compound	symmetry	measured	functional	cell volume per atom [Å³/atom]
orthorhombic ZnSb	Pbca	volume 24.41 Å³/atom (diffraction)	PET-OMat-S+D3(BJ) (machine-learned potential)	24.0
AlIn5N6	P31m	-	MACE-MPA-0+D3(BJ) (machine-learned potential)	14.7
rock salt LaTe	-	volume 33.22 Å³/atom (diffraction)	PBEsol	32.6
N5 Ti4 Zr1	I4/m	-	r2SCAN	10.1
orthorhombic LaTaO4	-	volume 13.72 Å³/atom (diffraction)	PET-OMAD-S (machine-learned potential)	14.1
Ge1 Hf1 O8 Si1 Sn1	Imm2	-	MACE-MPA-0 (machine-learned potential)	10.7
Ga4AlSb2As3	Cm	-	optB88-vdW	26.5
cubic SrTiO3	-	volume 11.91 Å³/atom (diffraction)	PBE	12.3
Ge1 Si5 Sn2	Cm	-	PBEsol	23.5
rock salt AgCl	-	volume 21.33 Å³/atom (diffraction)	PBEsol	20.2
Co3 Pd1	Imm2	-	PBEsol	11.6
Co2MnWP2	Pmn21	-	PBE	11.8